When Ga2CuAgSe4 (I-4) (-2% biaxial strain in the (001) plane) is calculated with PBE, the lattice parameter a is 5.725 Å, the lattice parameter c is 11.63 Å, the mass per unit volume is 5.462 g cm⁻³, the nearest-neighbor distance averaged over all atoms is 2.464 Å, the distance from selenium to the closest atom in its first coordination shell is 2.433 Å and the longest Se–X distance (X = first-shell neighbor) is 2.614 Å.
When B2 lead selenide is calculated with HSE03, the computed band gap is 0.00 eV. As measured, PbSe (phase not stated) has a band gap of 0.27 eV (bulk).
When Cd2SeSO8 (Amm2) is calculated with PBE, the computed band gap is 2.08 eV.
We ran rigid-ion Morse (force field) on SnTiSi2O8 (P3) (P3 order with 50% unlike pairs) and found that its ΔE relative to the P3 ordered structure (25% unlike pairs) is -11.73 meV per atom.
We ran rev-vdW-DF2 on Zn2GeO3 (P3m1) and found that its mean atomic volume is 13.4 A^3/atom.
When NiCo2Si6 (Immm) is calculated with GFN1-xTB (tight binding), the mean atomic volume is 14.0 A^3/atom.
When Ga2InScO6 (P-3m1) is calculated with SevenNet-0 (machine-learned potential), the bulk modulus B is 168 GPa.
When AgSbSe2 (P3m1) (at 6 GPa) is calculated with LDA, the mean atomic volume is 25.3 A^3/atom.
When BaTaO3 (Pm-3m) is calculated with PET-MAD-S 1.6 (machine-learned potential), the polycrystalline P-wave velocity is 5.895 km/s, the aggregate shear-wave velocity VS is 3.346 km/s and the Debye temperature from elastic wave velocities is 463.5 K.
When ScIn2Al2N5 (C2/m) is calculated with LDA, the E_form is -1.00 eV/atom.
When MgO (magnesium oxide) (Fm-3m) is calculated with PBE, the hole eff. mass (directional harmonic avg.) is 0.853 mₑ.
When beta-lithium nitride is calculated with PBEsol, the mean atomic volume is 8.4 A^3/atom. Experimentally, Li3N (P6/mmm) has a volume of 11.36 Å³/atom (diffraction).
When NiRb2Ge2O6 (C2221) is calculated with r2SCAN, the largest atomic spin magnetic moment is 1.650 μB.
We ran PBE0 on PbSiAs2 (R3m) (at 1.5 GPa) (remark: doubtful: the step to a band edge, which was taken from another method's bands, may not hold here) and found that its computed band gap is 0.58 eV.
We ran PBEsol on SnSiO4 (C2) and found that its mean atomic volume is 18.2 A^3/atom.
We ran PBEsol on Cd5SeTe4 (R3m) (-2.4% biaxial strain in the (0001) plane) and found that its out-of-plane strain normal to (0001) is 2.075 %.
When WTa2 (Fmmm) (-0.75% uniaxial strain along [100]) is calculated with LDA, the mean atomic volume is 16.4 A^3/atom.
We ran PBE on Cd4S3Te (Amm2) (remark: doubtful: the gap is so narrow that the bands may be inverted) and found that its electron effective mass m* is 0.08 mₑ.
When Nb3Hf2 (Fmmm) (+0.75% biaxial strain in the (100) plane) is calculated with PBE, the mean atomic volume is 19.7 A^3/atom.
When Al3Hf3C5 (P63/mmc) is calculated with optB88-vdW, the electronic density of states near the Fermi level (within about 0.4 eV) is 0.082 states/eV per atom.
We ran PBEsol on Ga5Al3P4As4 (R3m) (+1% biaxial strain in the (10-10) plane) and found that its lattice parameter a is 3.923 Å, its lattice parameter c is 77.80 Å, its mass per unit volume is 4.066 g cm⁻³, its nearest-neighbor distance averaged over all atoms is 2.403 Å, its distance from arsenic to the closest atom in its first coordination shell is 2.427 Å and its longest As–X distance (X = first-shell neighbor) is 2.474 Å.
We ran rev-vdW-DF2 on MoWSb2I2 (P-6m2) and found that its mean atomic volume is 24.0 A^3/atom.
We ran PBE+D3(BJ) on MoReS2Se2 (P3m1) and found that its E_form is -0.55 eV/atom.
We ran MACE-MPA-0 (machine-learned potential) on Y2MgO4 (I4/mmm) and found that its E_form is -3.22 eV/atom.
When MgIn2H8 (P-3m1) is calculated with PBEsol, the electron effective mass m* is 0.60 mₑ.
When RhCo (Pm-3m) is calculated with PBEsol, the electronic density of states near the Fermi level (within about 0.2 eV) is 1.512 states/eV per atom, the average electron speed at the Fermi level is 2.911 10⁵ m/s, the degree of spin polarisation around EF is -82.01 % and the largest atomic spin magnetic moment is 2.176 μB.
We ran PET-OMat-S (machine-learned potential) on PdCoSi2Ge2 (R-3m) and found that its G_Hill is 39.69 GPa, its Hill-averaged Young's modulus is 107.0 GPa, its elastic tensor component C11 is 174.4 GPa, its elastic tensor component C12 is 106.3 GPa, its elastic tensor component C13 is 86.20 GPa and its elastic tensor component C33 is 160.3 GPa.
We ran PBEsol on HfSnO4 (Cmmm) (+2% biaxial strain in the (001) plane) and found that its computed direct band gap is 1.933 eV.
When rhombohedral antimony (R-3m) (+1% biaxial strain in the (0001) plane) is calculated with PBEsol (remark: without LO-TO splitting), the highest optical phonon frequency at Γ is 134 1/cm. In experiments on unstrained Sb (R-3m), the highest zone-centre phonon is 155.8 cm⁻¹ (single crystal, 7 K, femtosecond pump-probe reflectivity).
We ran PW91 on FePt (iron platinum) (R-3m) and found that its magnetic moment is 1.56 μB/atom. Experiment gives FePt (P4/mmm) a saturation moment per atom of 1.7 μB (magnetization).
When Ga3P2As (P3m1) is calculated with HSE06 (remark: doubtful: the step to a band edge, which was taken from another method's bands, may not hold here), the computed band gap is 2.01 eV.
We ran PBE on SnGe2Si2 (R3m) and found that its E_form is 0.12 eV/atom.